DFT results

A15 Mo3Si (Pm-3n) was studied in HSE, where its elastic stiffness c33 equals 532 GPa, its elastic stiffness c44 equals 130 GPa and its elastic stiffness c66 equals 130 GPa. Experiment gives it a C44 of 130 GPa (single crystal, nanoindentation). MnP-type PdGe (Pnma) was studied in OFR2, where its length of lattice vector a equals 5.739 Å, its b lattice parameter equals 3.561 Å and its c equals 6.212 Å. Experiment gives PdGe (Pnma) a = 5.782, b = 3.481, c = 6.259 Å (diffraction, on the paper's own axes). CaTa2O6 (Pnma) was studied in BLYP, where its heat of formation equals -3.19 eV per atom. Within rVV10, rhombohedral Co₃Lu (R-3m) is found to have a magnetic moment of 0.91 μB/atom. Within revTPSS, Sr (Fm-3m) is found to have an average volume per atom of 54.2 Å³/atom. Experimentally, it has a volume of 56.32 Å³/atom (diffraction). Within HSE, β-SrCN2 (R-3m) is found to have a length of lattice vector a of 3.983 Å and a c of 15.060 Å. Experimentally, SrCN2 (R-3m) has a = 3.973, c = 15.028 Å (293 K, diffraction). Within r²SCAN+rVV10, CdP₂Sn chalcopyrite is found to have a static k value of 13.3. Measurements on it find a static permittivity of 11.8 (chalcopyrite, 300 K, unpolarized, infrared). Within revPBE+D3, hexagonal InO₃Y (P6₃cm) is found to have a length of lattice vector a of 6.306 Å and a c of 12.324 Å. Experiment gives it a = 6.273, c = 12.256 Å (powder X-ray diffraction). tetragonal CeCoIn₅ (P4/mmm) was studied in HSEsol, where its heat of formation equals -0.35 eV per atom. Within revPBE, sursassite (Al₃H₃Mn₂O₁₄Si₃) is found to have a local spin moment on Mn of 4.22 Bohr magnetons. Within LC-ωPBE, monoclinic Cs₂P₂Se₆Sn (P2₁/c) (r2SCAN+rVV10 optimized structure) is found to have a calculated band gap of 7.39 eV. Experimentally, it has a band gap of 2.06 eV (monoclinic). blue gold (AuIn₂) was studied in optB88-vdW, where its compression modulus equals 53 GPa. Within GGA-PBEsol, scheelite F₄LiLu is found to have a heat of formation of -3.71 eV per atom. Within revPBE+D3, green phase BaCuDy₂O₅ (remark: of the electrons alone, at long wavelengths) is found to have a refractive index (RI) of 2.53 and a n_max − n_min of 0.496. Within LAK, trigonal I₃Sb is found to have a calculated band gap of 2.48 eV. Measurements on it find a band gap of 2.3 eV. Within RPA, monoclinic HfO2 (P21/c) (on the r2SCAN structure) is found to have a heat of formation of -3.78 eV per atom. Measurements on it find a formation enthalpy of -1145 kJ/mol (298 K, Barin thermochemical tables). Within BLYP, cubic GaS₈V₄ is found to have a heat of formation of -0.93 eV per atom. Within HSE, hexagonal AsClHg₃S₄ (P6₃mc) is found to have a calculated band gap of 2.52 eV. When it is measured, the optical gap is 2.41 eV (taken as an indirect gap, at room temperature, from a Tauc plot of absorption, on a single crystal). Within HSE, orthorhombic La₃LuSe₆ (Pnnm) is found to have a calculated minimum direct energy gap of 1.06 eV. When it is measured, the band gap is 1.26 eV (powder, diffuse reflectance). diamond cubic Si was studied in revTPSS, where its longitudinal sound velocity equals 8.75 km s⁻¹, its shear wave velocity equals 5.20 km s⁻¹ and its TD equals 628 K. Measurements on it find a longitudinal speed of sound of 9.04 km/s, a transverse speed of sound of 5.5 km/s and a Debye temperature of 645 K (diamond, 300 K). cubic Laves phase Al₂Yb was studied in r²SCAN+rVV10, where its atomization energy per atom equals 3.75 eV per atom. Within r²SCAN0, Reuss's bound, as under hydrostatic pressure, brucite H₂MgO₂ (P-3m1) is found to have a compression modulus of 47 GPa. In the lab, it shows a bulk modulus of 41.5 GPa (brucite, 298 K). Within vdW-DF2, alpha-Fe2O3 (R-3c) is found to have a heat of formation of -1.57 eV per atom. When it is measured, the formation enthalpy is -824.2 kJ/mol. CaFeSi2O6 (C2/c) was studied in r²SCAN, where its local spin moment on Fe equals 3.43 Bohr magnetons. gillespite I (BaFeO₁₀Si₄) was studied in r²SCAN+rVV10 (remark: in its own antiferromagnetic order), where its magnetic moment equals 0.00 μB/atom. Within SCAN, tetragonal MnO₄Pb₂ (P-42₁c) (remark: in its own antiferromagnetic order) is found to have a magnetic moment of 0.00 μB/atom. Within r²SCAN0, PrNi5 (P6/mmm) (remark: 4f moments left out) is found to have a local spin moment on Ni of 1.19 Bohr magnetons. Within r²SCAN with independent particles and HSE06's gap, where absorption reaches 1 per μm, orthorhombic Bi₂O₅Sr₂ (Pnma) (based on the r2SCAN crystal structure) (remark: by direct transitions alone, 0.16 eV above the indirect gap) is found to have a calculated Eg (optical) of 3.36 eV. Within HSE, orthorhombic Cs₂HgS₈Sn₃ (P2₁2₁2₁) is found to have a heat of formation of -0.70 eV per atom. BiMg2VO6 (Pnma) was studied in HSE, where its calculated minimum direct energy gap equals 4.70 eV. calcite CCaO₃ (R-3c) was studied in HSE06+D3, where its compression modulus equals 85 GPa. When it is measured, the bulk modulus is 73.3 GPa (calcite, 298 K). Within HSEsol, rutile GeO₂ is found to have a compression modulus of 272 GPa. When it is measured, the bulk modulus is 250 GPa (rutile type).